Simulation summary

Within r²SCANh, Heusler Ni2VGa is found to have an average volume per atom of 12 Å³ per atom. Experimentally, it has a volume of 12.23 Å³/atom (diffraction). orthorhombic Cs2ZnGe3Se8 in P212121 was studied in optB86b-vdW, where its unit-cell parameter a equals 7.586 Å, its length of lattice vector b equals 12.388 Å and its cell length c equals 17.791 Å. As measured, it has a = 7.576, b = 12.619, c = 17.654 Å (293 K, diffraction, on the paper's own axes). alpha-Ti3AlC2 was studied in r²SCAN+D3, where its unit-cell parameter a equals 3.054 Å and its cell length c equals 18.522 Å. When it is measured, a = 3.079, c = 18.589 Å (polycrystal, Rietveld refinement). rhombohedral B4C was studied in r²SCAN0, where its bulk elastic modulus equals 243 GPa. As measured, it has a bulk modulus of 233.3 GPa (rhombohedral boron carbide, ceramic, 300 K, resonant ultrasound spectroscopy). Within r²SCANh, o-Ni4B3 is found to have a formation energy per atom of -0.3 eV per atom. When Ni4B3 (Pnma) is measured, the formation enthalpy is -179.1 kJ/mol, or -0.2652 eV/atom (orthorhombic, 298 K). Within AFQMC, under hydrostatic pressure, α-SnSe (at the r2SCAN+rVV10 geometry) (remark: in a supercell of 16 atoms, carried to the infinite crystal by the RPA) is found to have a bulk elastic modulus of 36 GPa. In the lab, it shows a bulk modulus of 39.8 GPa (GeS-type orthorhombic (Phase I), powder, 300 K, EOS fit to synchrotron XRD P-V data). Within PBEsol, cubic perovskite RbMnF3 is found to have a μ_spin(Mn) of 4.09 Bohr magnetons. triclinic TlInP2Se6 in P-1 was studied in vdW-DF2, where its unit-cell parameter a equals 6.793 Å, its length of lattice vector b equals 7.979 Å, its cell length c equals 12.703 Å, its α equals 100.04 deg, its lattice angle β equals 94.16 deg and its interaxial angle gamma equals 113.70 deg. Within r²SCANh, Cs2HgSe2 in Pbam is found to have an average volume per atom of 42 Å³ per atom. As measured, it has a volume of 39.83 Å³/atom (100 K, diffraction). Within r2SCAN, Co2SiO4 in Pnma is found to have a net magnetic moment μ of 0.2 Bohr magnetons per atom. Within HSE06, cubic HoIr2 in Fd-3m is found to have a formation energy per atom of -0.9 eV per atom. skutterudite IrAs3 was studied in PBE+D3, where its unit-cell parameter a equals 8.499 Å. Experimentally, it has a = 8.467 Å (skutterudite, 298 K). Within HSE06+D3, orthorhombic MgFe2O4 in Imma (remark: D3 may have made this false; of the electrons alone, at long wavelengths) is found to have an index of refraction (n) of 2.16 and a double refraction of 0.0674. Measurements on MgFe2O4 (spinel, Fd-3m) find a refractive index of 2.35 (at 589 nm). Within B3LYP, spinel CdCr2S4 is found to have a static k value of 11. Experimentally, it has a static permittivity of 9.66 (spinel, 79 K). HfRh3 in Pm-3m was studied in revPBE+D3, where its net magnetic moment μ equals 0.0 Bohr magnetons per atom. hexagonal BaMnO3 in P63mc was studied in LAK (remark: in its own antiferromagnetic order), where its net magnetic moment μ equals 0.0 Bohr magnetons per atom.